Experiment gives TeO2 (P41212) a volume of 14.66 Å³/atom (diffraction). alpha-TeO2 was studied in PBEsol, where its volume equals 14.4 Å³/atom.

Within PBE+D3, trigonal PbGeCS (No. 156) ((0001) biaxial strain, ε = -1.5%) is found to have a volume of 20.3 Å³/atom.

Within PBEsol, rhombohedral nickel cobalt oxide NiCoO2 (No. 166) is found to have a volume of 9.3 Å³/atom.

Within PBE, orthorhombic ordered Ge0.5Si2Sn0.5C2 (No. 44) ((001) biaxial strain, ε = -1%) is found to have a volume of 12.9 Å³/atom.

CaZrPb2Si2 (Imm2) was studied in PBE, where its volume equals 25.7 Å³/atom.

FeNiB2 (Pmc21) (-1.6% uniaxial strain along [010]) was studied in PBEsol, where its volume equals 7.6 Å³/atom.

cubic manganese sulfide MnS2 (No. 205) (under uniaxial strain of -0.75% in the [111] direction) was studied in PBEsol, where its volume equals 13.4 Å³/atom.

tetragonal barium strontium niobium oxide BaSr2Nb3O9 (No. 123) ((110) biaxial strain, ε = +1.6%) was studied in PBEsol, where its volume equals 13.4 Å³/atom.

orthorhombic ordered SnZr0.5Ti0.5O3 (No. 25) (under uniaxial strain of +2% in the [001] direction) was studied in PBE, where its volume equals 14.6 Å³/atom.

Within PET-MAD-S 1.6 (machine-learned potential), CsPbBr2I (P4/mmm) (-1.6% uniaxial strain along [110]) is found to have a volume of 44.5 Å³/atom.

monoclinic AlB2N3 (No. 8) was studied in LDA, where its volume equals 9.0 Å³/atom.

When unstrained SiO2 (P3121) is measured, the volume is 12.58 Å³/atom (diffraction). SiO2 (P6322) (+1.5% biaxial strain in the (11-20) plane) was studied in r²SCAN, where its volume equals 16.1 Å³/atom.

TaGe (F-43m) was studied in r²SCAN, where its volume equals 24.6 Å³/atom.

When Mo (Im-3m) at ambient pressure is measured, the volume is 15.59 Å³/atom (diffraction). cubic Mo (No. 229) (P = 3 GPa) was studied in PBE, where its volume equals 15.6 Å³/atom.

Within GFN1-xTB (tight binding), trigonal ordered W0.25Mo0.75S1.5Se0.5 (No. 156) ((0001) biaxial strain, ε = +3%) (remark: doubtful: it relaxed to a cell whose proportions differ from the given one's by over 8%) is found to have a volume of 19.0 Å³/atom.

Within PBE, Fe3Ni2 (P4/mmm) (+1.5% biaxial strain in the (100) plane) is found to have a volume of 11.7 Å³/atom.

trigonal Co-Au-Cu-Sn compound CoAuCu2Sn4 (No. 156) (P = 4.5 GPa) was studied in revTPSS, where its volume equals 17.8 Å³/atom.

As measured, unstrained Co (Fm-3m) has a volume of 11.17 Å³/atom (diffraction). Within PBE, cubic Co (No. 225) ((001) biaxial strain, ε = +1.2%) is found to have a volume of 11.1 Å³/atom.

Within PBEsol, tetragonal barium zirconium lead oxide Ba2ZrPbO6 (No. 123) is found to have a volume of 15.1 Å³/atom.

In the lab, Cs2PbCl6 (Fm-3m) at ambient pressure shows a volume of 31.57 Å³/atom (diffraction). vacancy-ordered double perovskite Cs2PbCl6 (Fm-3m) (at 6 GPa) was studied in PET-OMat-S (machine-learned potential), where its volume equals 26.5 Å³/atom.

trigonal ordered Ga0.75Al0.25Sb (No. 156) was studied in PBE, where its volume equals 30.1 Å³/atom.

cubic ordered Mg0.75Cd0.25O (No. 221) ((110) biaxial strain, ε = +1%) was studied in rev-vdW-DF2, where its volume equals 10.9 Å³/atom.

As measured, unstrained MgWO4 (P2/c) has a volume of 11.00 Å³/atom (diffraction). Within PET-OMat-S+D3(BJ) (machine-learned potential), wolframite-type MgWO4 (P2/c) (+1.6% biaxial strain in the (100) plane) is found to have a volume of 11.4 Å³/atom.

Within GFN1-xTB (tight binding), monoclinic Pb6OTe5 (No. 12) is found to have a volume of 26.8 Å³/atom.

Within PBE+D3(BJ), trigonal ordered WS0.75Se1.25 (No. 156) is found to have a volume of 18.9 Å³/atom.

trigonal Ru-Rh compound Ru5Rh (No. 164) was studied in AM05, where its volume equals 13.4 Å³/atom.

rhombohedral scandium gallium oxide Sc3GaO6 (No. 146) (P = 10 GPa) was studied in CHGNet 0.3.0 (machine-learned potential), where its volume equals 11.5 Å³/atom.

rhombohedral ordered Ga0.75Al0.25As0.5Sb0.5 (No. 160) ((0001) biaxial strain, ε = +2.25%) was studied in MACE-MPA-0 (machine-learned potential), where its volume equals 27.7 Å³/atom.

rhombohedral Bi3SbSe3Te3 (No. 160) was studied in PET-MAD-S 1.6+D3(BJ) (machine-learned potential), where its volume equals 31.1 Å³/atom.

CrF3 (R-3c) (spins alternating (0001) planes) was studied in PBEsol, where its volume equals 11.6 Å³/atom.

Within PBE, monoclinic Rb-Bi compound Rb3Bi2 (No. 15) is found to have a volume of 48.1 Å³/atom.

Within PBEsol, tetragonal barium zirconium tin oxide Ba2ZrSnO6 (No. 123) ((110) biaxial strain, ε = +2.4%) is found to have a volume of 14.8 Å³/atom.